DD-RSH-CAM run on MgHgTe₂ in I4̄2d, #122, at 3 GPa finished: calculated Eg = 2.0 eV
B1WC run on Ba₃In₂O₅Se in P4/mmm, #123 finished: calculated Eg = 1.4 eV
r2SCAN+SOC run on BAl₄As₄Sb in I4̄m2, #119 finished: calculated Eg = 0.5 eV
HSE06 run on lanthanum scandium oxide in R3̄, #148, on the lattice of LaYO3 finished: calculated Eg = 5.3 eV; vs measured: unstrained LaScO3 (Pnma): band gap = 6.0 eV (onset of optical conductivity)
WC run on InAl3N4 in Pm, +2% biaxial strain in the (010) plane finished: calculated Eg = 1.9 eV
HSE06 run on Ag₄SrSb₂ in R3̄m, #166 finished: calculated Eg = 0.0 eV
HSE06 run on YSc₂InN₄ in I4/mmm, #139, +2% uniaxial strain along [110], other dimensions held finished: calculated Eg = 1.7 eV
GGA-PBEsol run on CaPb₄Se₅ in I4/m, #87 finished: calculated Eg = 0.9 eV
LDA (VWN) run on ScInN₂ in R3̄m, #166 finished: calculated Eg = 1.8 eV
HSE06+D3(BJ) run on AuYTe₂ in R3m, #160, on the lattice of AgYTe2 finished: calculated Eg = 0.0 eV
optB88-vdW run on CdSb₂ in I4₁22, #98 finished: calculated Eg = 0.0 eV
HSEsol run on HfCu2 in P6/mmm finished: calculated Eg = 0.0 eV
HSE03+SOC run on Ba₂Cd₃Ag in R3̄m, #166, on the lattice of Ba2Mg3Ag finished: calculated Eg = 0.0 eV
HSE06 run on V5Al in Cmmm finished: calculated Eg = 0.0 eV
HSE06 run on Ge₂Bi₂O₅ in P3̄m1, #164 finished: calculated Eg = 0.0 eV
vdW-DF3-opt2 run on Hf₂ZrS₃Te₃ in P3m1, #156 finished: calculated Eg = 0.0 eV
HSE06 run on TiSiC₂ in P3m1, #156, -1% uniaxial strain along [0001] finished: calculated Eg = 1.7 eV
HISS run on Hf₂O in P3̄m1, #164 finished: calculated Eg = 0.0 eV
r²SCAN run on InGaAl₃N₅ in R3m, #160, +3% biaxial strain in the (0001) plane finished: calculated Eg = 1.8 eV
B1WC run on Li₂CdI₄ in P4̄2m, #111, +1.2% biaxial strain in the (001) plane finished: calculated Eg = 3.6 eV
GGA-PBEsol run on Ge3Pb3C2 in R3m finished: calculated Eg = 0.0 eV
AM05 run on Mg₂Hg₄STe₅ in P3m1, #156 finished: calculated Eg = 0.0 eV
LAK run on ScAl₅N₆ in P3m1, #156, -1.5% biaxial strain in the (0001) plane finished: calculated Eg = 3.5 eV
HSE06 run on Al₂TeSe in C2, #5 finished: calculated Eg = 0.0 eV
HSE06 run on Al4AsSb3 in P3m1, +3% uniaxial strain along [0001], other dimensions held finished: calculated Eg = 0.9 eV
HSE06 run on MgCd₄S₃Te₂ in R3m, #160 finished: calculated Eg = 1.0 eV
DD-r2SCANH run on InGa3N4 in Amm2, +1% biaxial strain in the (001) plane finished: calculated Eg = 2.0 eV; vs measured: In0.25Ga0.75N (alloy, wurtzite, P63mc): band gap = 2.71 eV (film, spectroscopic ellipsometry)
SCAN run on MnAlSi in Pnma, #62 finished: calculated Eg = 1.0 eV
HSE06 run on NaCuSe in Cmcm, #63, at 2 GPa finished: calculated Eg = 2.5 eV
HSE06 run on Zn₄SSeTe₂ in Cm, #8, -1.5% uniaxial strain along [010] finished: calculated Eg = 1.3 eV
optB88-vdW run on HfCuSn in F4̄3m, #216, on the lattice of HfIrSn finished: calculated Eg = 0.0 eV
HSE06 run on VNb₄N₅ in P6̄m2, #187 finished: calculated Eg = 0.0 eV